DFT results

Q: What does PET-OMat-S (machine-learned potential) give for Na₂KN₉ (C2/m)?
A: The heat of formation is -0.21 eV atom⁻¹.

Task: estimate the PET-MAD-S 1.6 (machine-learned potential) result for wurtzite CdSe (P6₃mc) (under uniaxial strain of +1.5% in the [11-20] direction).
Answer: strain energy Es 0.892 meV per atom and uniaxial stress σ (positive in tension) 0.651 GPa

Q: What does PBE0 give for Ag₂Sr₂SeTeF₂ (P4mm)?
A: The computed minimum direct band gap is 2.589 eV, the isotropic shear modulus μ (Hill approximation) is 25.46 GPa, the aggregate Young's modulus Y (VRH) is 65.68 GPa, the elastic constant C11 is 97.76 GPa, the elastic constant C12 is 29.26 GPa and the elastic constant C13 is 38.94 GPa.

Q: What does PET-OMat-S (machine-learned potential) give for CuNiPdHf (Pmmm)?
A: The isotropic shear modulus μ (Hill approximation) is 38.84 GPa, the aggregate Young's modulus Y (VRH) is 107.8 GPa, the Hill-averaged Poisson ratio is 0.388, the aggregate compressional wave velocity VP is 4.282 km/s, the transverse acoustic velocity vT in polycrystalline form is 1.831 km/s and the elastic Debye temperature θD is 252.1 K.

Q: What does r2SCAN+D3(BJ) give for Ba2GaO3Cl (P4/nmm)?
A: The heat of formation is -2.72 eV atom⁻¹.

Q: What does GGA-PBEsol give for Mg2ZnN2 (C2/m)?
A: The isotropic shear modulus μ (Hill approximation) is 41.99 GPa, the aggregate Young's modulus Y (VRH) is 109.4 GPa, the Hill-averaged Poisson ratio is 0.303, the aggregate compressional wave velocity VP is 6.448 km/s and the transverse acoustic velocity vT in polycrystalline form is 3.427 km/s.

Q: What does r²SCAN give for WPbF₆ (Fm-3m)?
A: The heat of formation is -2.41 eV atom⁻¹.

Q: What does SOGGA give for BiAuCa₂ (Fm-3m) (-1.5% (001) biaxial strain) (remark: without LO-TO splitting)?
A: The highest Γ-point phonon frequency is 187 cm-1.

Q: What does r²SCAN give for AlZnAgSe₃ (Cm)?
A: The hole eff. mass (directional harmonic avg.) is 0.926 m_e.

Task: estimate the GGA-PBEsol result for NbTi (Cmmm).
Answer: cell length a 4.498 Å, cell parameter along the b axis 4.617 Å, unit cell dimension c 3.228 Å, theoretical density 6.974 g/cm³ and mean nearest-neighbour distance 2.768 Å

Task: estimate the r²SCAN result for OsSrCs₂O₆ (Fm-3m).
Answer: theoretical density 6.296 g/cm³, mean nearest-neighbour distance 2.176 Å, cell length a 8.771 Å and Cs-site bond length averaged over the 12 nearest neighbours 3.119 Å

Task: estimate the HSE06 result for Mg5HgS2Se2Te2 (P1).
Answer: computed band-gap energy 2.23 eV

Task: estimate the r2SCAN+D3(BJ) result for NbBiBa₂O₆ (C2/m) (under uniaxial strain of +1.6% in the [001] direction).
Answer: lowest zone-centre optic mode frequency (negative when imaginary) 33.26 cm-1, average ε∞ 5.490 and directionally averaged long-wavelength refractive index 2.343

Task: estimate the r²SCAN result for K2NiF4-type VSr₂O₄ (+1.6% (100) biaxial strain) (remark: without LO-TO splitting).
Answer: highest Γ-point phonon frequency 575 cm-1
In the lab, unstrained VSr2O4 (I4/mmm) shows a highest zone-centre phonon of 605 cm⁻¹ (polycrystal, 280 K, Lorentz fit to infrared reflectivity).

Task: estimate the rVV10 result for ZrGe₃S₂Se₆ (Pm).
Answer: heat of formation -0.41 eV atom⁻¹

Task: estimate the BEEF-vdW result for IrFrF₆ (R-3).
Answer: magnetic moment per atom 0.25 μB per atom

Task: estimate the HSE06 result for SnZnAg (F-43m).
Answer: computed band-gap energy 0.00 eV

Task: estimate the LDA result for Ni₂W (Immm).
Answer: heat of formation -0.14 eV atom⁻¹

Q: What does r2SCANh give for Zn₂Li₂AsP (Cm) (under uniaxial strain of +2.4% in the [100] direction)?
A: The computed band-gap energy is 1.86 eV.

Task: estimate the r2SCAN+rVV10 result for Ga₃Cd₃Te₂SeI₃ (P31m).
Answer: computed minimum direct band gap 1.327 eV

Task: estimate the LAK result for ZnAg₂Au (I-4m2).
Answer: heat of formation -0.06 eV atom⁻¹

Task: estimate the r²SCAN result for Ba₂LiO₆I (Fm-3m).
Answer: V/N 13.8 Å³ per atom

Q: What does LDA give for BiNaTe₂ (R3m)?
A: The heat of formation is -0.49 eV atom⁻¹.

Task: estimate the HSE06+D3(BJ) result for ReMoTiS₆ (Cm).
Answer: DOS within ~0.2 eV of EF 0.116 states/eV per atom

Task: estimate the r²SCAN result for AuGeP (R3m).
Answer: heat of formation 0.28 eV atom⁻¹

Task: estimate the GGA-PBEsol result for ThCr2Si2-type Co₂SrSi₂ (I4/mmm) (-1% (001) biaxial strain) (remark: without LO-TO splitting).
Answer: highest Γ-point phonon frequency 408 cm-1

Q: What does GGA-PBEsol give for SnAg₅ (R32)?
A: The V/N is 17.6 Å³ per atom.

Q: What does LDA give for Sn₃GeSe₄ (Cm) (remark: doubtful)?
A: The me* is 0.39 m_e.

Q: What does PET-MAD-S 1.6 (machine-learned potential) give for CaPtAs2O8 (C2/m)?
A: The V/N is 13.0 Å³ per atom.

Q: What does r²SCAN give for Bi₂Ca₂Sr₂S (I4/mmm) (under uniaxial strain of -1.5% in the [001] direction)?
A: The strain energy Es is 2.052 meV per atom and the uniaxial stress σ (positive in tension) is -1.313 GPa.

Q: What does optPBE-vdW give for Ga₂GeTe (I-42d)?
A: The lowest zone-centre optic mode frequency (negative when imaginary) is 54.42 cm-1.

Task: estimate the GGA-PBEsol result for AlCuRhPt (P4₂/mmc).
Answer: lowest zone-centre optic mode frequency (negative when imaginary) 70.23 cm-1, ab-plane electron-phonon resistivity at 300 K 10.16 μΩ-cm, phonon-limited resistivity along the c axis at 300 K 8.830 μΩ-cm, λep 0.118 and mean free path of electrons at 300 K 22.69 nm